We ran rVV10 on chloranil (C6Cl4O2) (at 1.5 GPa) and found that its calculated Eg (direct) is 1.221 eV. When monoclinic BaBiO3 in No. 12 (at 6 GPa) is calculated with DFT-PBEsol (remark: doubtful: the gap is so narrow that the bands may be crossed or inverted), the calculated Eg (direct) is 0.971 eV. When Sb2SSe2 in R3m is calculated with evGW@r2SCAN, the calculated Eg (direct) is 0.674 eV. In experiments on Sb2SSe2 (alloy, Pnma), the band gap is 1.25 eV (nanostructure, optical absorption). We ran HSE06+D3 on InGa3S4 in No. 160 and found that its calculated Eg (direct) is 2.271 eV. When zinc blende CdS (sheared by +1.5% between the [110] and [001] axes) is calculated with DD-RSH-CAM, the calculated Eg (direct) is 2.568 eV. In experiments on unstrained CdS (cubic, F-43m), the band gap is 2.48 eV. We ran DFT-PBEsol on PdNb2O6 in No. 12 (remark: doubtful: the gap is so narrow that the bands may be crossed or inverted) and found that its calculated Eg (direct) is 0.207 eV. When Li9BiSb2 in No. 71 (biaxially strained by -1.5% in the (001) plane) is calculated with evGW@r2SCAN, the calculated Eg (direct) is 1.387 eV. We ran DSH on KNaTlPO4 in No. 82 and found that its calculated Eg (direct) is 6.538 eV. When Ag2HfSe3 in No. 12 (at 3 GPa) is calculated with DFT-HSE06, the calculated Eg (direct) is 1.507 eV. We ran DFT-HSE06 on Pb3O4 in Pbam and found that its calculated Eg (direct) is 2.644 eV and its direction-averaged hole mass mh (harmonic mean) is 0.663 m_0. When RbPbBi in P63mc is calculated with B3PW91, the calculated Eg (direct) is 0.888 eV. We ran DFT-HSE06 on Rb2PdNiH6 in No. 164 (cell parameters taken from K2PdNiH6) and found that its calculated Eg (direct) is 0.777 eV, its VRH shear modulus G is 13.88 GPa, its Young's modulus (Voigt–Reuss–Hill average) is 36.96 GPa, its stiffness matrix element C11 is 49.42 GPa, its stiffness matrix element C12 is 24.16 GPa and its stiffness matrix element C13 is 13.52 GPa. We ran HSE06+D3(BJ) on C6H2Cl2N2O in No. 19 and found that its calculated Eg (direct) is 2.946 eV. When K2TeBrCl5 in No. 107 is calculated with DFT-HSE06, the calculated Eg (direct) is 3.425 eV. We ran DFT-HSE06 on Cu2ZnGeTe4 in No. 82 (under uniaxial strain of +1.5% in the [001] direction) and found that its calculated Eg (direct) is 0.693 eV. We ran rVV10 on C8H7BrO2 in No. 2 (at 2 GPa) (remark: doubtful: the cell isn't fully relaxed) and found that its calculated Eg (direct) is 2.067 eV. We ran DFT-HSE06 on chalcopyrite MgSiAs2 (biaxially strained by -1.5% in the (100) plane) and found that its calculated Eg (direct) is 1.743 eV, its median photon energy hν for optical transitions is 5.123 eV, its energy difference ΔE with respect to the unstrained lattice is 3.405 meV/atom and its mean in-plane stress (negative in compression) is -1.556 GPa. Experiment gives unstrained MgSiAs2 (I-42d) an optical gap of 1.83 eV (at an unstated temperature). When Ge2S3 in No. 148 is calculated with vdW-DF2, the calculated Eg (direct) is 0.530 eV. When ilmenite-type LiNbO3 in R-3 is calculated with RS-DDH, the calculated Eg (direct) is 6.190 eV. Experimentally, LiNbO3 (R3c) has a smallest direct gap of 4.0 eV (single crystal, 298 K, direct transition). When In2Sc3BN6 in Pm is calculated with DFT-HSE06, the calculated Eg (direct) is 2.277 eV. When CuHg2AlTe4 in No. 31 (under uniaxial strain of -3% in the [100] direction) is calculated with evGW@r2SCAN, the calculated Eg (direct) is 0.523 eV and the median photon energy hν for optical transitions is 3.740 eV. We ran HSE06@PBE on MgLaLuO4 in No. 39 (at 4 GPa) and found that its calculated Eg (direct) is 5.930 eV. When AgSbS2 in No. 62 is calculated with TASK, the calculated Eg (direct) is 2.098 eV. Measurements on AgSbS2 (miargyrite, monoclinic, Cc) find a band gap of 1.72 eV (powder, diffuse reflectance spectroscopy). We ran DFT-r2SCAN on Sn4GeTe5 in No. 79 (biaxially strained by +3% in the (001) plane) and found that its calculated Eg (direct) is 0.762 eV.